| Crystal | Space group | System | Method | Result | experiment |
|---|---|---|---|---|---|
| AgRb2Sb | Cmcm | - | rev-vdW-DF2 | volume 37.2 Å³/atom | - |
| CsIO3 | R3m | - | r2SCAN+D4 | volume 20.2 Å³/atom | volume 20.37 Å³/atom (296 K, diffraction) |
| SnMgO3 | Cmcm | - | HSE06+BSE | refractive index at 589 nm with excitons 2.016 | - |
| Y3Au2Ge | P4/mmm | - | PET-MAD-S 1.6 (machine-learned potential) | lowest optical phonon at the zone centre (negative if imaginary) 42.89 cm⁻¹ | - |
| BaAg2Sn2 | I4/mmm | - | PBEsol+D3(BJ) | volume 24.8 Å³/atom | volume 26.26 Å³/atom (diffraction) |
| NiIr2ScB | P4/mmm | - | SevenNet-0 (machine-learned potential) | volume 14.0 Å³/atom | - |
| alpha-Ti | P63/mmc | +0.5% (10-10) biaxial strain | DFT-PBEsol | phonon-limited resistivity at 300 K 49.7 μΩ cm | unstrained Ti (P63/mmc): resistivity 41.7 μΩ cm (298 K) |
| Hf2Si | I4/mcm | - | r2SCAN+SOC | formation energy -0.79 eV/atom | formation enthalpy -188.3 kJ/mol |